When orthorhombic Al4AsP2Sb (No. 25) (uniaxial strain ∥ [001]: -1.5%) is calculated with DFT-PBE, the calculated bandgap is 0.73 eV.
When Mo4S5Se3 (P3m1) is calculated with r2SCAN+D3(BJ) (remark: without LO-TO splitting), the highest Γ-point phonon frequency is 466 cm-1.
We ran DFT-PBEsol on orthorhombic Ba4O10Ti3 (No. 64) (external pressure of 9 GPa) and found that its volume is 12.9 Å3/atom.
Experimentally, unstrained Sb2Te3 (rhombohedral, R-3m) has a band gap of 0.3 eV. We ran HSE06+D3(BJ) on rhombohedral Sb2Te3 (No. 166) ((0001) biaxial strain, ε = +1%) (remark: doubtful: the step to a band edge, which was taken from another method's bands, may not hold here) and found that its calculated bandgap is 0.00 eV.
Measurements on KCoF3 (Pm-3m) find a volume of 13.49 Å³/atom (diffraction). When KCoF3 (P4/mmm) is calculated with DFT (r2SCAN), the volume is 13.1 Å3/atom.
When trigonal CdSSe2Zn2 (No. 156) (external pressure of 0.5 GPa) is calculated with SevenNet-0 (machine-learned potential), the volume is 24.2 Å3/atom.
When cubic AlInPt (No. 216) (+3.6% (001) biaxial strain, out-of-plane dimension fixed) is calculated with DFT (LDA), the near-Fermi-level density of states (DOS, window half-width ≈ 0.2 eV) is 0.397 states/eV per atom, the Fermi velocity averaged over the Fermi surface is 10.55 10⁵ m/s, the strain energy per atom is 40.31 meV per atom and the average of the two in-plane principal stresses (tension taken as positive) is 8.449 GPa.
We ran DFT-PBE on cubic RuTeTi (No. 216) ((111) biaxial strain, ε = +4.5%) and found that its directionally averaged hole effective mass (harmonic mean) is 0.726 mₑ, its strain energy per atom is 46.65 meV per atom and its average of the two in-plane principal stresses (tension taken as positive) is 8.089 GPa.
When rhombohedral Co2PtRuSi8 (No. 160) is calculated with WC, the calculated bandgap is 0.00 eV.
We ran DFT-PBEsol on CdZnTe2 (P-4m2) (-1% uniaxial strain along [100]) and found that its c is 6.359 Å, its density ρ is 5.828 g/cm³, its mean nearest-neighbour (NN) spacing is 2.680 Å, its shortest Cd–X distance (X in the first shell) is 2.792 Å, its longest Cd–X distance (X = first-shell neighbor) is 2.794 Å and its average lateral strain is 0.311 %.
We ran hybrid DFT (HSE06) on triclinic Be4La2O10ScY (No. 1) and found that its calculated bandgap is 6.05 eV.
When tetragonal Ag2Co3Fe3Ga2 (No. 99) is calculated with MACE-MPA-0 (machine-learned potential), the lowest zone-center optical phonon frequency (negative if imaginary) is 45.34 cm-1.
When tetragonal IrMn3N (No. 115) (uniaxial strain ∥ [100]: -0.8%) is calculated with DFT-PBE, the calculated bandgap is 0.00 eV.
We ran DFT (r2SCAN) on hexagonal Al5W (No. 182) (ε = +1.6% along [0001], all other strain components zero) and found that its near-Fermi-level density of states (DOS, window half-width ≈ 0.4 eV) is 0.173 states/eV per atom, its strain energy per atom is 3.708 meV per atom and its tension-positive uniaxial stress is 4.732 GPa.
When monoclinic Ge4O8SnTi (No. 10) is calculated with DFT (r2SCAN) (remark: doubtful: it includes the strain energy of another functional's geometry), the enthalpy of formation is -1.77 eV per atom.
We ran DFT-PBEsol on hexagonal MoSi2 (No. 180) (in the CrSi2 lattice) (remark: doubtful) and found that its near-Fermi-level density of states (DOS, window half-width ≈ 0.2 eV) is 0.024 states/eV per atom.